- rhombohedral RbEuSe2 (R-3m): DFT (PBEsol) cell volume per atom 31.2 Å3/atom
- NiTi martensite, (001) facet, 18.6 Å slab: DFT (r2SCAN) N(E) within ~0.2 eV of EF 0.564 states/eV per atom
- hexagonal SrZnOTe (P6_3mc), (11-20) facet, 10.4 Å slab: SevenNet-0 (machine-learned potential) surface energy σ 0.35 J/m²
- tetragonal TaTi2O6 (P4_2/mnm), (001) facet, 8.9 Å slab: HSEsol (remark: doubtful: this k-mesh is coarse for a metal) electron affinity 3.24 eV
- cubic SrTiO3: DFT (r2SCAN) shear modulus (VRH average) 121.5 GPa, VRH Young's modulus 300.5 GPa, C11 353.5 GPa, C12 109.2 GPa, C44 121.0 GPa, Poisson's ratio (Hill) 0.237 [lab value: shear modulus = 116.8 GPa, Young's modulus = 267 GPa, C11 = 311.6 GPa (cubic perovskite, single crystal, 295 K, resonant ultrasound spectroscopy), C12 = 102.5 GPa (cubic, single crystal), C44 = 124 GPa (cubic perovskite, 298 K), Poisson's ratio = 0.23]
- CaNi2In2 (I4/mmm): DFT (r2SCAN) cell volume per atom 19.7 Å3/atom
- tetragonal Ba3Hf2O7 (I4/mmm), Sr atom occupying a Ba lattice site (Sr_Ba) (9-fold site), substitution level 1/6: MACE-MPA-0 (machine-learned potential) ΔE_sub -0.03 eV
- tetragonal YNiB4 (I4/mmm): PET-OMat-S (machine-learned potential) heat of formation -0.57 eV per atom